First-principles data

GaGeN2Ti4 [#187] was studied in HISS, where its calculated band gap equals 0.00 eV.

ordered Ti0.5Hf0.5S0.5Se1.5 [#156] (at 1 GPa) was studied in HSE (remark: doubtful), where its calculated band gap equals 0.38 eV.

rocksalt PbSe [#225] was studied in evGW@r2SCAN, where its calculated band gap equals 0.84 eV. Experimentally, PbSe (Fm-3m) has a band gap of 0.27 eV (powder, diffuse reflectance).

Within HSE, CuTa [#62] is found to have a calculated band gap of 0.00 eV.

GeIn3Sb3Sn2 [#146] was studied in HSE, where its calculated band gap equals 0.00 eV.

Within SCAN, MgO3Ti [#12] (on the lattice of MgSiO3) is found to have a calculated band gap of 4.17 eV. In the lab, unstrained MgO3Ti (geikielite, R-3) shows a band gap of 3.7 eV.

Ge7Si [Cm] was studied in GGA-PBEsol, where its calculated band gap equals 0.19 eV.

ordered PbHf0.5Ti0.5O3 [#44] was studied in GGA-PBEsol, where its calculated band gap equals 1.55 eV.

Cl2F2Ti [#13] (at 4.5 GPa) was studied in PBEsol+DMFT, where its calculated band gap equals 2.91 eV.

Within HSEsol, S2Ti [#166] is found to have a calculated band gap of 0.43 eV. In the lab, S2Ti (CdI2 type, P-3m1) shows a band gap of 0.3 eV (single crystal).

Within HSE, Ba2Pb3S6Sn [#5] is found to have a calculated band gap of 1.79 eV.

C3Ta2Ti [#71] (on the lattice of HfTa2C3) was studied in r²SCAN, where its calculated band gap equals 0.00 eV.

Within DFT-LDA, LiAgSO4 [I-4] is found to have a calculated band gap of 2.61 eV.

Al4Ni5Sc [#123] was studied in HISS+SOC, where its calculated band gap equals 0.00 eV.

Within r²SCAN, Au3Ta2 [#69] is found to have a calculated band gap of 0.00 eV.

AlO4Ta [#15] was studied in DD-RSH-CAM, where its calculated band gap equals 6.20 eV.